DFT results

According to DFT-PBE, CsMnI3 in P63/mmc (+3% biaxial strain in the (0001) plane) has a net spin moment of 0.00 Bohr magnetons per atom.
At the DFT-PBE level, Pb₂SiSe₄ in P2₁/c, monoclinic (+1% uniaxial strain parallel to [001]) shows a strain energy Es of 0.142 meV per atom and a uniaxial stress σ (positive in tension) of 0.165 GPa.
At the DFT-PBE level, Nb₇Mn₃Si₈ (niobium manganese silicide) in Cmmm, orthorhombic shows an a-axis length of 9.347 Å, a unit-cell parameter b of 16.16 Å and a c-axis lattice parameter of 3.592 Å.
At the DFT-PBE level, Lu₂Si₃N₄O₃ in P4̄2₁m, tetragonal shows a mean atomic volume of 11.7 A^3/atom.
At the DFT-PBE level, luzonite-type Al₀.₂₅Ga₀.₇₅As shows a bulk modulus B0 of 63 GPa.
At the DFT-PBEsol level, Ti₂NbN₃ (titanium niobium nitride) in I4/mmm, tetragonal shows a DOS within ~0.2 eV of EF of 0.419 states/eV per atom.
At the DFT (r2SCAN) level, Ti₉Nb intermetallic in P6̄m2, hexagonal (at 20 GPa) shows a mean atomic volume of 15.3 A^3/atom.
According to DFT (r2SCAN), cubic sodium molybdate (-1% uniaxial strain parallel to [001]) (remark: doubtful) has a me* of 4.92 m_e.
At the PET-OMat-S (machine-learned potential) level, ordered Sn₀.₂₅Si₁.₂₅Ge₀.₅C in P3m1, trigonal (-2.4% uniaxial strain parallel to [11̄00]) shows a mean atomic volume of 14.4 A^3/atom.
At the optB88-vdW level, a 2D sheet of Ta₂W₂MoS₁₀ (tantalum tungsten molybdenum sulfide) shows a vacuum work function of 6.01 eV.
According to DFT-PBE, ordered Zr₀.₂₅Ti₀.₇₅Si₀.₇₅Ge₀.₂₅ in Pm, monoclinic (-2.25% isotropic strain within the (001) plane) has a DOS within ~0.2 eV of EF of 0.323 states/eV per atom, a strain energy Es of 13.54 meV per atom and an average of the two in-plane principal stresses (tension taken as positive) of -6.018 GPa.
According to PBE+D3(BJ), VSnSe₄ (vanadium tin selenide) in P2/m, monoclinic (+1.2% uniaxial strain parallel to [001]) has a distance from V to its farthest first-shell neighbor of 2.522 Å and an avg. transverse strain εT of -0.415 %.
At the GFN1-xTB (tight binding) level, brookite titania in Pbca, orthorhombic (+1.2% isotropic strain within the (001) plane) shows a strain energy Es of 2.378 meV per atom and an average of the two in-plane principal stresses (tension taken as positive) of 3.227 GPa.
At the DFT-PBE level, Ba₃ZrTi₂O₉ (barium zirconium titanium oxide) in Pmm2, orthorhombic (shear strain of +1.12% between the [010] and [100] directions) (remark: doubtful: the cell may not be fully relaxed) shows a strain energy Es of 0.558 meV per atom and a τ of 1.134 GPa.
At the r2SCAN+D3(BJ) level, antifluorite disodium oxide shows a computed smallest direct gap of 2.794 eV.
At the EAM (force field) level, FeCo₃PtNi₃ intermetallic in Pmm2, orthorhombic (-1.2% uniaxial strain parallel to [010]) shows a strain energy Es of 1.316 meV per atom and a uniaxial stress σ (positive in tension) of -3.095 GPa.
According to PET-OMAD-S (machine-learned potential), AlBP₂ in P4̄m2, tetragonal has a mean atomic volume of 15.7 A^3/atom.
According to DFT-PBE, alpha-Sn in Fd-3m has a DOS within ~0.2 eV of EF of 0.077 states/eV per atom, a VRH shear modulus G of 21.10 GPa, an E_VRH of 53.11 GPa, a single-crystal elastic constant C11 of 56.44 GPa, a single-crystal elastic constant C12 of 26.81 GPa and a single-crystal elastic constant C44 of 26.74 GPa. As measured, it has a C11 of 69 GPa (cubic, single crystal), a C12 of 29.3 GPa (inelastic neutron scattering) and a C44 of 36.2 GPa (gray tin, 300 K). As measured, Sn (I41/amd) has a shear modulus of 20.8 GPa and a Young's modulus of 50 GPa.
According to DFT-PBE, MgHfSi₂O₇ in C2, monoclinic (uniaxial strain ∥ [010]: +3%, transverse dimensions constant) has a mean nearest-neighbour distance of 1.730 Å, a shortest center-to-vertex distance in the Hf coordination polyhedron of 2.068 Å and a distance from Hf to its farthest first-shell neighbor of 2.143 Å.
According to PET-OMAD-S (machine-learned potential), Ge₇C in C2/m, monoclinic (+2.25% biaxial strain in (001), no Poisson relaxation) has a strain energy Es of 11.17 meV per atom and an average of the two in-plane principal stresses (tension taken as positive) of 3.862 GPa.
At the WC level, Cs₂HgF₄ (cesium mercury fluoride) in I4/mmm, tetragonal shows a computed smallest direct gap of 3.367 eV.
At the DFT (r2SCAN) level, ScCu₂InO₄ (scandium copper indium oxide) in C2/m, monoclinic (+3% biaxial strain in (010), no Poisson relaxation) shows a strain energy Es of 25.87 meV per atom and an average of the two in-plane principal stresses (tension taken as positive) of 10.04 GPa.
According to B3LYP, ordered Ge₀.₅Si₀.₅O₂ in P2₁2₁2, orthorhombic (at 8 GPa) has a computed electronic band gap of 5.50 eV.
At the DFT-PBE level, wurtzite gallium(III) phosphide in P6₃mc, hexagonal (uniaxial strain ∥ [112̄0]: +2.4%, transverse dimensions constant) (remark: doubtful) shows an average ε∞ of 10.53. In experiments on unstrained GaP (F-43m), the electronic permittivity is 9.075 (single crystal).
At the WC level, InCuSnBi intermetallic in P3m1, trigonal (remark: doubtful: it includes the strain energy of another functional's geometry) shows a heat of formation of 0.06 eV per atom.
According to DFT-PBE, ordered Sc₀.₇₅Ga₀.₂₅N in Pm3̄m, cubic (fixed Sc₃InN₄ cell) has a polycrystalline longitudinal sound velocity of 8.102 km s⁻¹, a transverse wave speed cT in a polycrystalline solid of 5.011 km s⁻¹ and a Debye temperature from elastic constants of 720.9 K.
At the MACE-MPA-0+D3(BJ) (machine-learned potential) level, Al₂B₃N₄P in Imm2, orthorhombic (shear strain of +3.38% between the [001] and [100] directions) shows a strain energy Es of 4.614 meV per atom and a τ of 4.995 GPa.
At the DFT-PBEsol level, SrFeSnBi in I4/mmm (on the lattice of SrFePbBi) shows a net spin moment of 0.00 Bohr magnetons per atom.
According to GW (G₀W₀@PBE), 2H-aluminum nitride (uniaxial strain ∥ [112̄0]: +2%, transverse dimensions constant) has a computed smallest direct gap of 5.240 eV. Measurements on unstrained AlN (2H, P63mc) find a band gap of 6.2 eV (300 K).
At the RPBE level, RhCo intermetallic in Fd3̄m, cubic (remark: doubtful: it includes the strain energy of another functional's geometry) shows a heat of formation of 0.06 eV per atom.
According to DFT-PBEsol, IrCo₅ intermetallic in Cmmm, orthorhombic (-1% uniaxial strain parallel to [100]) has a net spin moment of 1.32 Bohr magnetons per atom.
According to rigid-ion Morse (force field), ordered Sn₀.₅Ge₀.₅O₂ in Cmmm, orthorhombic (-2% isotropic strain within the (001) plane) has a mean atomic volume of 10.4 A^3/atom.